First-principles data

Zn₃MgS₄ [Pm, monoclinic], -2.4% [010] uniaxial strain; HSE06@PBE; theoretical min. direct gap: 3.521 eV [measured: Zn0.75Mg0.25S (alloy, P63mc): band gap 3.95 eV (film, 300 K, optical transmission)]
Zr₂PbCaO₆ [Pmm2, orthorhombic]; MACE-MPA-0 (machine-learned potential) (remark: without LO-TO splitting); highest phonon wavenumber at q = 0 (without LO–TO splitting): 713 1/cm
Ag₅PS₄I₂ [Amm2, orthorhombic], (001)-plane biaxial strain: +1%; GGA-PBEsol; E(ε) − E(0): 0.742 meV atom⁻¹; mean in-plane normal stress in the tension-positive convention: 0.519 GPa
AlGaLu₂O₆ [Cm, monoclinic]; PBE0@PBE; theoretical min. direct gap: 4.806 eV
In3GaP4 [Amm2]; GGA-PBEsol; mass per unit volume: 4.649 g/cm3; average nearest-neighbor distance: 2.453 Å; unit cell dimension a: 4.078 Å; cell length b: 8.162 Å; c: 11.55 Å; mean P-site bond distance (CN = 4): 2.500 Å
titanium dioxide [P3₂21, trigonal], (0001)-plane biaxial strain: +0.8%; PET-OMAD-S (machine-learned potential) (remark: without LO-TO splitting); highest phonon wavenumber at q = 0 (without LO–TO splitting): 962 1/cm [measured: unstrained TiO2 (P42/mnm): highest zone-centre phonon 828 cm⁻¹ (300 K, polarised Raman)]
Be₃HgMgS₅ [R3m, rhombohedral]; PET-OMat-S (machine-learned potential); bulk elastic modulus: 69 GPa
AlGaBiInSb₄ [Aem2, orthorhombic], (100)-plane biaxial strain: -3%; r2SCAN meta-GGA; cell volume per atom: 33.4 Å^3/atom
ZrFe₂CaO₆ [R3, rhombohedral]; GGA-PBE; formation enthalpy: -2.15 eV/atom
Al₂GaAs₃ [P3m1, trigonal], constrained to the GaAl₂P₃ lattice; GGA-PBEsol (remark: without LO-TO splitting); highest phonon wavenumber at q = 0 (without LO–TO splitting): 420 1/cm
Fe₄NaSb₁₂ skutterudite, (001)-plane biaxial strain: +3%; GGA-PBE; mass per unit volume: 6.939 g/cm3; average nearest-neighbor distance: 2.636 Å; shortest Sb–neighbor distance in the first coordination shell: 2.554 Å; longest center-to-vertex distance in the Sb coordination polyhedron: 2.627 Å; lattice strain Δd/d0 of the (001) planes: -1.205 %
CdSn₂Te₃ [P3̄m1, trigonal]; GGA-PBE; mass per unit volume: 6.491 g/cm3; average nearest-neighbor distance: 3.130 Å; unit cell dimension a: 4.477 Å; c: 10.80 Å; mean Cd-site bond distance (CN = 6): 3.082 Å
AlB₃N₃Sb [Pmm2, orthorhombic]; MACE-MPA-0 (machine-learned potential) (remark: doubtful: it includes the strain energy of another functional's geometry); formation enthalpy: -0.19 eV/atom
SrPbNF [R3m, rhombohedral]; SevenNet-0 (machine-learned potential) (remark: doubtful: it relaxed to a cell whose proportions differ from the given one's by over 8%; without LO-TO splitting); highest phonon wavenumber at q = 0 (without LO–TO splitting): 461 1/cm
Pb2SnS2Se [Imm2], +2% uniaxial strain along [100]; DFT-LDA; E(ε) − E(0): 2.141 meV atom⁻¹; uniaxial tensile stress (negative in compression): 1.386 GPa
tin monoxide, ultrathin sheet; DFT-LDA (remark: doubtful: it relaxed to a cell whose proportions differ from the given one's by over 8%); electron affinity χ: 3.27 eV
SnSiGe₂O₈ [P2/m, monoclinic], +2.25% shear, axes [001] and [010]; r2SCAN+D3(BJ) (remark: doubtful: the differences between the cells may be largely numerical noise or rounding); hole conductivity effective mass (directional harmonic mean): 1.493 m₀
CoPtFeMn [P4mm, tetragonal]; GGA-PBE; formation enthalpy: -0.13 eV/atom
Ge₃Si₃N₈ [R3, rhombohedral], +1.5% shear, axes [0001] and [112̄0]; GGA-PBEsol; conduction-band effective mass: 0.36 m₀
Zn₂GeSiN₄ [Pc, monoclinic], -1.5% [001] uniaxial strain; HSE06@PBE; theoretical VBM–CBM gap: 3.97 eV
ZrHfC₂ [R3̄m, rhombohedral], +2% biaxial strain parallel to (0001), zero out-of-plane strain; GGA-PBEsol; density of electronic states g(E) within roughly 0.2 eV on either side of the Fermi level: 0.150 states/eV per atom; mean Fermi velocity ⟨vF⟩: 5.631 10⁵ m/s; E(ε) − E(0): 17.73 meV atom⁻¹; mean in-plane normal stress in the tension-positive convention: 10.89 GPa
willemite-II silicon nitride; DFT-LDA; mass per unit volume: 3.529 g/cm3; average nearest-neighbor distance: 1.736 Å; unit cell dimension a: 6.415 Å; shortest Si–X distance (X any atom): 1.736 Å [measured: Si3N4 (phase not stated): density 3.184 g/cm³]
Mn₂Cu₂AsSb [P4mm, tetragonal], -2.4% [001] uniaxial strain; DFT-LDA (remark: not the ground state); density of electronic states g(E) within roughly 0.2 eV on either side of the Fermi level: 0.549 states/eV per atom; spin polarization ratio near the Fermi energy: -39.03 %; highest spin moment of any atom: 3.949 Bohr magnetons
Ta₂Cu₂O₇ [C2, monoclinic]; LDA+U; magnetic moment per atom: 0.00 μB per atom
AlInO₃ [R3c, rhombohedral], (0001)-plane biaxial strain: +0.5%; GGA-PBE; unit cell dimension a: 5.225 Å; c: 13.47 Å; mass per unit volume: 5.938 g/cm3; average nearest-neighbor distance: 1.956 Å; shortest O–neighbor distance in the first coordination shell: 1.912 Å; longest center-to-vertex distance in the O coordination polyhedron: 2.305 Å
HfZrGe2O8 [I-4], -1.5% biaxial strain in the (001) plane; HSE06@PBE; theoretical min. direct gap: 6.113 eV
Y3Sc2InN6 [Pm], +5.4% shear strain between [100] and [010]; GGA-PBE; conduction-band effective mass: 0.25 m₀
hexagonal cadmium telluride [P6₃mc, hexagonal], +1.6% biaxial strain parallel to (0001), zero out-of-plane strain; HSE06@PBE; theoretical min. direct gap: 1.445 eV [measured: CdTe (P63mc): band gap 1.47 eV (film, UV-Vis absorption)]
ZnCdCl₄ [C2/m, monoclinic], (100)-plane biaxial strain: +1.2%; PET-MAD-S 1.6+D3(BJ) (machine-learned potential); E(ε) − E(0): 1.834 meV atom⁻¹; mean in-plane normal stress in the tension-positive convention: 1.050 GPa
HgAuGe₈ [C222, orthorhombic]; SevenNet-l3i5 (machine-learned potential); formation enthalpy: 0.19 eV/atom
AlBiO₃ [R3m, rhombohedral], (0001)-plane biaxial strain: +2.4%; revTPSS; cell volume per atom: 11.5 Å^3/atom
cubic strontium titanate, starting from the Pm-3m structure; PBE0; theoretical VBM–CBM gap: 4.18 eV [measured: band gap 3.2 eV (cubic perovskite)]